Computed values

| Compound | Symmetry | System | observed | Theory | Result |
|---|---|---|---|---|---|
| KFrCl2 | R-3m, rhombohedral | - | - | r²SCAN | calculated max. energy gap near EF 5.109 eV; calculated gap between the highest occupied and lowest unoccupied levels 5.109 eV |
| Al2WO6 | P-31m | - | - | r2SCAN50 | calculated max. energy gap near EF 6.874 eV; calculated gap between the highest occupied and lowest unoccupied levels 6.874 eV |
| Sn2Pb3MgTe6 | P-1, triclinic | - | - | HSE06 | calculated max. energy gap near EF 0.904 eV; calculated gap between the highest occupied and lowest unoccupied levels 0.904 eV |
| pyrite-type tin dioxide | Pa-3, cubic | - | SnO2 (rutile, P42/mnm): band gap 3.8 eV (powder, UV-vis-NIR diffuse reflectance) | PBEsol0 | calculated max. energy gap near EF 3.183 eV; calculated gap between the highest occupied and lowest unoccupied levels 3.183 eV |
| chalcopyrite copper gallium diselenide | - | Tl atom occupying a Ga lattice site, 6.25% Tl doping | undoped CuGaSe2 (chalcopyrite, I-42d): band gap 1.67 eV | N12-SX | calculated max. energy gap near EF 1.191 eV; calculated gap between the highest occupied and lowest unoccupied levels 1.191 eV |
| Ge2Si | Pmm2, orthorhombic | P atom occupying a Si lattice site (site 1 of 4), 1 out of 16 | - | HSE06 | calculated max. energy gap near EF 0.629 eV; calculated gap between the highest occupied and lowest unoccupied levels 0.000 eV |
| ordered Ga0.75Al0.25P | I-42m, tetragonal | Sn atom occupying a P lattice site, 1 out of 16 | - | LDA | calculated max. energy gap near EF 0.623 eV; calculated gap between the highest occupied and lowest unoccupied levels 0.000 eV |
| stannite-type CuMn2InSe4 | I-42m | Fe substituting for Mn, 1 in 8 | - | r²SCAN | calculated max. energy gap near EF 0.618 eV; calculated gap between the highest occupied and lowest unoccupied levels 0.618 eV |
| Cd5PbS3Te3 | Cm, monoclinic | neutral Te vacancy (next to 2 Cd and 2 Pb), supercell of 36 atoms | - | rMS-RPBEl | calculated max. energy gap near EF 0.840 eV; calculated gap between the highest occupied and lowest unoccupied levels 0.840 eV |
| ordered TlBr0.6I0.4 | C2/m, monoclinic | neutral Tl vacancy (next to 4 Br, 2 I and 1 Tl), supercell of 30 atoms | - | r²SCAN | calculated max. energy gap near EF 2.574 eV; calculated gap between the highest occupied and lowest unoccupied levels 0.000 eV |
| InAg2AsTe4 | I-4, tetragonal | Bi atom occupying an As lattice site, 1 out of 4 | - | HSE06 | calculated max. energy gap near EF 1.189 eV; calculated gap between the highest occupied and lowest unoccupied levels 1.189 eV |
| Zn5MgTe6 | P3m1, trigonal | - | - | sX-LDA | calculated max. energy gap near EF 2.024 eV; calculated gap between the highest occupied and lowest unoccupied levels 2.024 eV |
| GaCd4P7 | P1, triclinic | middle dopant–dopant configuration | - | HSE06 | calculated max. energy gap near EF 0.687 eV; calculated gap between the highest occupied and lowest unoccupied levels 0.687 eV; pair interaction energy (negative = attractive) -0.222 eV |
| Cs2LiAlCl6 | Fm-3m | Pb substituting for Al, 1 in 4 | - | RS-DDH | calculated max. energy gap near EF 4.558 eV; calculated gap between the highest occupied and lowest unoccupied levels 2.005 eV; net magnetic moment of the simulation cell (spin only) 1 μ_B; largest single-site spin moment (m_max) 0.269 μ_B |
| Al3GaSc2N6 | P4mm, tetragonal | Ca atom occupying a Sc lattice site (site 1 of 2), 1 out of 8 | - | HSE06 | calculated max. energy gap near EF 1.824 eV; calculated gap between the highest occupied and lowest unoccupied levels 0.000 eV |
| orpiment (arsenic trisulfide) | - | Br atom occupying a S lattice site (site 1 of 3), 1 out of 24 | undoped As2S3 (monoclinic, P21/c): band gap 2.5 eV | HSE06+D3(BJ) | calculated max. energy gap near EF 1.706 eV; calculated gap between the highest occupied and lowest unoccupied levels 0.000 eV |